With r2SCAN meta-GGA, we obtain for TiFe2Al (P4/mmm) a formation energy per atom of -0.23 eV atom⁻¹.
Calculations on copper tin phosphide (Cu₂SnP₂) (I4̄2d, no. 122) with PET-OMAD-S (machine-learned potential) yield a formation energy per atom of 0.06 eV atom⁻¹.
Calculations on MgCd4S3Se2 (C2/m) with r2SCAN meta-GGA yield a formation energy per atom of -0.85 eV atom⁻¹.
Calculations on the Ti-Pt-Sn compound TiPtSn (P6₃/mmc, no. 194) with PET-MAD-S 1.6 (machine-learned potential) yield a formation energy per atom of -0.68 eV atom⁻¹.
With HSE06 hybrid DFT, we obtain for the Ta-Nb-Co-Al compound TaNbCo₃Al₃ (P4mm, no. 99) (remark: doubtful: it includes the strain energy of another functional's geometry) a formation energy per atom of -0.02 eV atom⁻¹.
Calculations on cesium indium cadmium chloride (CsInCdCl₆) (P312, no. 149) with r2SCAN meta-GGA yield a formation energy per atom of -1.60 eV atom⁻¹.
Calculations on the Sc-Sn compound Sc₂Sn (P4/nmm, no. 129) with DFT (PBEsol) yield a formation energy per atom of -0.62 eV atom⁻¹.
Calculations on C₆H₆INO (P2₁, no. 4) with SevenNet-l3i5+D3(BJ) (machine-learned potential) yield a formation energy per atom of -0.18 eV atom⁻¹.
Calculations on the Nb-Ru-Co-Ir compound NbRuCoIr (F4̄3m, no. 216) with HSE06 hybrid DFT (remark: doubtful: it includes the strain energy of another functional's geometry) yield a formation energy per atom of -0.13 eV atom⁻¹.
Calculations on the Sc-Ag-Ni-Ga compound ScAgNiGa (P6₃mc, no. 186) with PET-OMat-S (machine-learned potential) yield a formation energy per atom of -0.40 eV atom⁻¹.
With optB88-vdW, we obtain for AsAl₃N₃Sb (Cm, no. 8) (remark: doubtful: it includes the strain energy of another functional's geometry) a formation energy per atom of -0.87 eV atom⁻¹.
With MS-B86bl, we obtain for the Ti-Cu compound Ti₃Cu₄ (I4/mmm, no. 139) a formation energy per atom of -0.16 eV atom⁻¹. In experiments on it, the formation enthalpy is -68 kJ/mol (calorimetry).
Calculations on yttrium titanium nitride (Y₃TiN) (Pm3̄m, no. 221) with r2SCAN meta-GGA (remark: doubtful) yield a formation energy per atom of -0.66 eV atom⁻¹.
Calculations on the Ti-Co-Cu compound Ti₈Co₃Cu (C222, no. 21) with PET-OMat-S (machine-learned potential) yield a formation energy per atom of -0.20 eV atom⁻¹.
Calculations on ordered SnS₀.₅Te₀.₅ (P4/mmm, no. 123) with DFT-LDA yield a formation energy per atom of -0.31 eV atom⁻¹.
With DFT (PBEsol), we obtain for the Ta-Rh-Ni compound Ta₄RhNi (I422, no. 97) a formation energy per atom of -0.28 eV atom⁻¹.
Calculations on Pb₂SnSiP₄ (I4̄, no. 82) with PET-OMAD-S (machine-learned potential) yield a formation energy per atom of 0.08 eV atom⁻¹.
Calculations on CaPb4S5 (I4/m) with DFT-LDA (remark: doubtful: it includes the strain energy of another functional's geometry) yield a formation energy per atom of -0.93 eV atom⁻¹.
Calculations on Ga₅NAs₃Bi (R3m, no. 160) with WC (remark: doubtful: it includes the strain energy of another functional's geometry) yield a formation energy per atom of -0.08 eV atom⁻¹.
With GAM, we obtain for SbB2NAs2 (Imm2) a formation energy per atom of 0.41 eV atom⁻¹.
Calculations on Hf₂ZrSiSe₈ (P4̄2m, no. 111) with vdW-DF-cx (remark: doubtful: it includes the strain energy of another functional's geometry) yield a formation energy per atom of -0.94 eV atom⁻¹.
Calculations on the Pd-Au compound PdAu (Imma, no. 74) with MACE-MPA-0 (machine-learned potential) yield a formation energy per atom of -0.07 eV atom⁻¹.
Calculations on tantalum antimonide (Ta₅Sb) (P2/m, no. 10) with MS-B86bl yield a formation energy per atom of -0.06 eV atom⁻¹.
With HSE06 hybrid DFT, we obtain for lithium rhodium oxide (Li₃RhO₄) (I4/mmm, no. 139) (remark: doubtful: it includes the strain energy of another functional's geometry) a formation energy per atom of -1.09 eV atom⁻¹.
Calculations on Hf2AlO5 (Cmcm) with MACE-MPA-0 (machine-learned potential) yield a formation energy per atom of -3.33 eV atom⁻¹.
With rev-vdW-DF2, we obtain for Zr₂GeAsTe₂ (P4̄m2, no. 115) a formation energy per atom of -0.86 eV atom⁻¹.
With AM05, we obtain for silver cadmium aluminum selenide (AgCd₂AlSe₄) (P1, no. 1) (P1 order with 54% unlike pairs) (remark: doubtful: it includes the strain energy of another functional's geometry) a formation energy per atom of -0.50 eV atom⁻¹.
With r²SCAN-L, we obtain for Ta3Mo4 (I4mm) (remark: doubtful: it includes the strain energy of another functional's geometry) a formation energy per atom of -0.14 eV atom⁻¹.
With MACE-MPA-0 (machine-learned potential), we obtain for HfHgGa2 (P4/mmm) a formation energy per atom of -0.23 eV atom⁻¹.
With MACE-MPA-0 (machine-learned potential), we obtain for the Mn-Pd-Au compound Mn₂Pd₃Au₃ (Pmmm, no. 47) a formation energy per atom of -0.24 eV atom⁻¹.
Calculations on the Sr-Mg-Al compound SrMg₆Al₂ (P4/mmm, no. 123) with PET-OMAD-S (machine-learned potential) yield a formation energy per atom of -0.06 eV atom⁻¹.
With SCAN+rVV10, we obtain for Y₂SbTe (Fd3̄m, no. 227) (remark: doubtful: it includes the strain energy of another functional's geometry) a formation energy per atom of -1.43 eV atom⁻¹.